Bi2Se2Te, atomically thin sheet | rSCAN | CBM depth below vacuum 4.64 eV
ordered Si2.5Ge0.5P4 (Cc) | LDA | calculated direct band gap 0.501 eV
HfSiN2O (Cm) | GGA-PBE | formation enthalpy -1.78 eV per atom
bcc Na | rev-vdW-DF2 | V/N 36.6 Å3/atom; vs measured: volume 37.71 Å³/atom (5 K, diffraction)